First-principles data

Measurements on AgInSe2 (I-42d) find a volume of 27.27 Å³/atom (diffraction). PET-OMat-S (machine-learned potential) gives orthorhombic AgInSe2 (space group Fdd2) a V/N of 29.0 A^3/atom.
PBEsol+SOC predicts that tetragonal HfTaO4 (space group P-421m) has a calculated VBM–CBM gap of 0.00 eV.
PBEsol+DMFT predicts that trigonal Ir3Pd2Cu (space group P-3m1) (under 3 GPa) has a maximum PM-phase persistent d-shell moment of 0.054 μB, a max. d-shell μ_inst of 0.761 μB and a ratio of the quasiparticle effective mass to the band mass of 1.027.
PBEsol+SOC predicts that tetragonal NpNi2Si2 (space group I4/mmm) has a net magnetic moment μ of 0.00 μB/atom.
PET-OMat-S (machine-learned potential) gives rhombohedral Ag2Fe3Ge (space group R-3m) (remark: not the ground state) a C44 of 46.43 GPa, a Poisson's ratio (Voigt–Reuss–Hill average) of 0.317, a vL (polycrystal) of 4.492 km s⁻¹, an aggregate shear-wave velocity VS of 2.325 km s⁻¹ and an elastic-constant Debye temperature TD of 317.5 K.
When ZnGeAs2 (chalcopyrite, I-42d) is measured, the density is 5.32 g/cm³. r²SCAN predicts that orthorhombic ZnGeAs2 (space group Fdd2) has a unit-cell parameter a of 8.024 Å, a cell length b of 8.027 Å, a c lattice constant of 11.20 Å, a density of 5.299 g/cm3 and a mean NN distance of 2.445 Å.
HSE06 predicts that hexagonal FeO (space group P63/mmc) (ferromagnetic alignment) (remark: doubtful: the run may have ended in a false, metastable or unconverged electronic or spin state) has a net magnetic moment μ of 2.00 μB/atom.
r²SCAN gives tetragonal CuCdGe2As4 (space group I-4) ((001) biaxial strain, ε∥ = +2.4%, ε⊥ = 0) a strain energy of 11.27 meV atom⁻¹ and an average in-plane stress (tensile positive) of 3.120 GPa.
When unstrained UCu2P2 (P-3m1) is measured, the ordered moment is 2 μB (for U). HISS gives UCu2P2 (space group P-3m1) (+2.25% biaxial strain in the (10-10) plane) an average DOS within approximately ±0.2 eV of the Fermi level of 0.010 states/eV per atom and a largest atomic spin magnetic moment of 1.882 μB.
HSE06+BSE predicts that rhombohedral KTlC2O6 (space group R-3) has a median energy of optical transitions of 7.473 eV.
r2SCAN+rVV10 gives monoclinic Nb2MoTe6 (space group C2/m) a density of 7.162 g/cm3, a mean NN distance of 2.727 Å, a unit-cell parameter a of 17.65 Å, a cell length b of 3.646 Å, a c lattice constant of 8.124 Å and a lattice angle β of the conventional cell of 111.7 °.
HSE06 predicts that rutile TaO2 (space group P42/mnm) (remark: doubtful: it includes the strain energy of another functional's geometry) has an E_form of -2.63 eV per atom.
HSE06 gives orthorhombic URuB4 (space group Cmmm) an average DOS within approximately ±0.4 eV of the Fermi level of 0.352 states/eV per atom.
B3PW91 predicts that monoclinic CuP2CrSe6 (space group C2) has a net magnetic moment μ of 0.30 μB/atom.
HSE06 gives monoclinic ordered LaTa0.5Nb0.5O4 (space group C2) ((100) biaxial strain, ε = -1.6%) a calculated VBM–CBM gap of 5.37 eV.
Experiment gives TiO2 (P42/mnm) a volume of 10.38 Å³/atom (diffraction). PET-OMAD-S (machine-learned potential) predicts that hollandite TiO2 (space group I4/m) has a V/N of 12.7 A^3/atom.
AM05 predicts that PbCaSn2O6 (space group P4/mmm) (remark: doubtful) has an orientationally averaged effective hole mass (harmonic average) of 1.436 m0.
PBEsol gives monoclinic Sc2Fe7 (space group C2/m) (remark: doubtful) an average DOS within approximately ±0.2 eV of the Fermi level of 0.822 states/eV per atom.
PET-OMAD-S (machine-learned potential) gives Sc8AlInBi2N4 (space group Imm2) (+3% biaxial strain in the (001) plane, other dimensions held) a strain energy of 21.00 meV atom⁻¹ and an average in-plane stress (tensile positive) of 6.208 GPa.
Experiment gives unstrained VPt3 (I4/mmm) a saturation moment per atom of 0.025 μB (4.2 K, high-field magnetization to 150 kOe). PBEsol gives D022 VPt3 (space group I4/mmm) (-2% uniaxial strain along [001]) a net magnetic moment μ of 0.08 μB/atom.
PBEsol predicts that PbHfS3 (space group Pm-3m) (remark: doubtful) has a CBM effective mass of 0.23 m0.
TM predicts that trigonal PtNiCu2Al6 (space group P3m1) ((0001) biaxial strain, ε∥ = +1%, ε⊥ = 0) has an average DOS within approximately ±0.2 eV of the Fermi level of 0.199 states/eV per atom.
r²SCAN gives orthorhombic Co2Rh3Al4 (space group Pmmm) a net magnetic moment μ of 0.52 μB/atom.
MACE-MPA-0 (machine-learned potential) predicts that orthorhombic IrF4 (space group Fdd2) ((100) biaxial strain, ε = +1%) (remark: doubtful: it relaxed to a cell whose proportions differ from the given one's by over 8%) has a V/N of 14.3 A^3/atom.
r²SCAN gives tetragonal CdY2GaO (space group P4/mmm) a density of 6.146 g/cm3, a mean NN distance of 2.515 Å, a unit-cell parameter a of 4.620 Å, a c lattice constant of 4.758 Å and a mean distance between the cadmium site and the 2 closest atoms of 2.379 Å.
PBEsol predicts that hexagonal Ru2B3 (space group P63/mmc) (under 15 GPa) has an average DOS within approximately ±0.2 eV of the Fermi level of 0.187 states/eV per atom.
HSE06 predicts that In2PbMnCl6 (space group R-3) has a calculated VBM–CBM gap of 3.42 eV.
HSE06@PBE predicts that tetragonal RbGaHf2O6 (space group P4/mmm) (under 10 GPa) has a calculated Eg^dir of 3.417 eV.
In the lab, CuSn (P63/mmc) shows a volume of 19.33 Å³/atom (diffraction). MACE-MPA-0 (machine-learned potential) gives hexagonal CuSn (space group P6/mmm) a V/N of 19.9 A^3/atom.
HSE06 predicts that trigonal In6Ag2Ga (space group P-3m1) (remark: doubtful: it includes the strain energy of another functional's geometry) has an E_form of 0.04 eV per atom.
r²SCAN predicts that trigonal Cs2ReF6 (space group P-3m1) has a net magnetic moment μ of 0.33 μB/atom.
r2SCAN+D3(BJ) predicts that C18H8N4O2 (space group C2/m) (remark: doubtful) has a CBM effective mass of 1.46 m0.